DFT results

We ran PBE0@PBE on GeSiC2 in R3m, no. 160 and found that its theoretical minimum direct energy gap is 3.529 eV.
In experiments on Si (Fd-3m), the volume is 20.02 Å³/atom (diffraction). We ran spline MEAM (force field) on hexagonal diamond Si in P6_3/mmc, no. 194 and found that its cell volume per atom is 20.1 A^3/atom.
When AlBNP in P3m1 is calculated with GGA-PBEsol, the direction-averaged hole mass m_h (harmonic mean) is 0.392 m_e, the Hill-averaged shear modulus G_H is 114.7 GPa, the E_VRH is 281.4 GPa, the c11 is 369.5 GPa and the c12 is 85.34 GPa.
In experiments on AlH3 (Pnnm) at ambient pressure, the volume is 9.52 Å³/atom (293 K, diffraction). We ran LDA on AlH3 in R-3c (at 6 GPa) and found that its cell volume per atom is 7.0 A^3/atom.
We ran GGA-PBEsol on antifluorite Li2Se in Fm-3m, no. 225 (external pressure of 3 GPa) and found that its electron band mass is 0.35 m_e.
Measurements on Os (P63/mmc) find a shear modulus of 275.2 GPa (single crystal, Hill average of measured single-crystal constants), a Young's modulus of 675.2 GPa (single crystal, Hill average of measured single-crystal constants), a C11 of 749.5 GPa (single crystal, 300 K) and a C12 of 229.9 GPa (single crystal, 300 K). We ran GGA-PBEsol on hcp Os and found that its near-Fermi-level density of states (DOS, window half-width ≈ 0.2 eV) is 0.582 states/eV per atom, its average electron speed at the Fermi level is 7.952 10⁵ m/s, its Hill-averaged shear modulus G_H is 278.4 GPa, its E_VRH is 690.9 GPa, its c11 is 798.2 GPa and its c12 is 256.4 GPa.
We ran PW91 on AlNbC2 in R-3m and found that its near-Fermi-level density of states (DOS, window half-width ≈ 0.2 eV) is 0.181 states/eV per atom and its average electron speed at the Fermi level is 6.767 10⁵ m/s.
In experiments on unstrained NiScSb (F-43m), the band gap is 0.38 eV (Arrhenius fit of resistivity). When half-Heusler NiScSb (biaxial ε_∥ = +1.5%, (001) plane) is calculated with GGA-PBEsol, the theoretical bandgap energy is 0.15 eV.
Measurements on unstrained TaKO3 (Pm-3m) find a smallest direct gap of 4.15 eV (295 K, spectroscopic ellipsometry). We ran GLLB-SC on cubic TaKO3 (under uniaxial strain of -4.5% in the [001] direction, other dimensions fixed) and found that its theoretical minimum direct energy gap is 5.036 eV.
When SiO2 (alpha quartz, P3121) is measured, the formation enthalpy is -910.94 kJ/mol, or -3.1471 eV/atom. We ran GGA-PBEsol on fluorite-type SiO2 in Fm-3m, no. 225 and found that its formation energy is -1.68 eV atom⁻¹.
We ran GW (G0W0@PBE) on AlScYN3 in P3m1, no. 156 (-3% equibiaxial strain in (0001), other strain components zero) and found that its theoretical bandgap energy is 0.81 eV.
We ran LDA on bcc Ba (external pressure of 4.5 GPa) and found that its near-Fermi-level density of states (DOS, window half-width ≈ 0.2 eV) is 1.116 states/eV per atom and its average electron speed at the Fermi level is 4.637 10⁵ m/s.